First-principles data

PBEsol predicts that manganese metagermanate ilmenite has a calculated energy band gap of 1.05 eV. As measured, TiPt (Pm-3m) has a volume of 16.26 Å³/atom (diffraction). PET-OMat-S (machine-learned potential) gives B19 TiPt an average volume per atom of 15.7 Å³/atom. HSE06 gives Cu3Au-type Ni₃Sn (under uniaxial strain of +1.6% in the [001] direction, other dimensions fixed) (remark: without LO-TO splitting) a highest phonon wavenumber at q = 0 (without LO–TO splitting) of 249 cm^-1. r2SCAN gives trigonal As1 Cs1 F6 K1 (P3m1) an average volume per atom of 17.4 Å³/atom. Experiment gives unstrained Ga2Se2Te (I41md) a volume of 28.26 Å³/atom (diffraction). TPSS gives Ga2Se2Te (I41md) (-1.5% biaxial strain in the (110) plane) an average volume per atom of 29.2 Å³/atom. PBEsol predicts that tetragonal Bi1 O1 Se1 (I4/mmm) has an average volume per atom of 20.2 Å³/atom. r2SCAN gives tetragonal Al3 In1 Sb4 (I4̄2m) (biaxially strained by -2% in the (100) plane) an E_strain of 6.505 meV atom⁻¹ and a half-trace of the in-plane stress tensor (compression negative) of -1.733 GPa. HSE06 gives hexagonal Cu2 Mg1 Zn3 (P6/mmm) a K0 of 82 GPa. PBEsol predicts that tetragonal N4 Ta3 Ti3 (P4mm) has an average volume per atom of 11.6 Å³/atom. r2SCAN+rVV10 predicts that rhombohedral Cu2 In4 Ni1 (R3̄m) has an average volume per atom of 18.9 Å³/atom. HSE06 predicts that orthorhombic K2 Li4 P1 Sb1 (Pmm2) has an enthalpy of formation of -0.62 eV atom⁻¹. r2SCAN+SOC predicts that orthorhombic C4 V3 W1 (Amm2) (fixed WSi₃C₄ cell) has a calculated energy band gap of 0.00 eV. WC gives chalcopyrite silver gallium disulfide (I4̄2d) (uniaxially strained by -0.75% along [001]) a lowest ω_opt(Γ) (< 0 if imaginary) of 21.64 cm^-1. HSE06 gives TaIrCuAl (F-43m) a calculated energy band gap of 0.78 eV. LDA gives orthorhombic Nb1 Ni2 Ta3 W6 (Immm) a density of states within about 0.4 eV of the Fermi energy of 0.836 states/eV per atom. PET-MAD-S 1.6 (machine-learned potential) gives trigonal C2 In2 Ta1 V3 (P3m1) a GH of 87.29 GPa, a Young's modulus (Voigt–Reuss–Hill average) of 216.5 GPa, an elastic constant C11 of 247.3 GPa, an elastic constant C12 of 82.08 GPa, an elastic constant C13 of 86.05 GPa and an elastic constant C33 of 245.6 GPa. rVV10 predicts that HgSbP (Cm) (+0.8% uniaxial strain along [010]) has an average volume per atom of 29.2 Å³/atom. HISS predicts that orthorhombic Ca4 Mg1 S1 Te4 (Immm) has an average volume per atom of 29.5 Å³/atom. HSE12+SOC gives PtTe2 (P-3m1) (+1% uniaxial strain along [11-20]) a density of states within about 0.2 eV of the Fermi energy of 0.294 states/eV per atom, a mean Fermi velocity ⟨vF⟩ of 5.001 10⁵ m/s, an E_strain of 0.999 meV atom⁻¹ and a uniaxial stress σ (positive in tension) of 1.117 GPa. evGW0@r2SCAN predicts that tetragonal Al5 P4 Sb1 (I4̄) has a calculated energy band gap of 2.17 eV. r2SCAN+SOC gives monoclinic Ga1 I4 Na1 Rb2 (P2/m) (at 4 GPa) an average volume per atom of 35.2 Å³/atom. PET-MAD-S 1.6 (machine-learned potential) predicts that trigonal C1 Nb1 Zr1 (P3m1) has a lowest ω_opt(Γ) (< 0 if imaginary) of 137.3 cm^-1. PET-MAD-S 1.6 (machine-learned potential) gives monoclinic Au5 Pt1 (C2/m) (at 12 GPa) an average volume per atom of 16.1 Å³/atom. PBEsol predicts that tetragonal Al1 As2 Ga2 P1 (I4̄m2) (at 2 GPa) (remark: without LO-TO splitting) has a highest phonon wavenumber at q = 0 (without LO–TO splitting) of 397 cm^-1.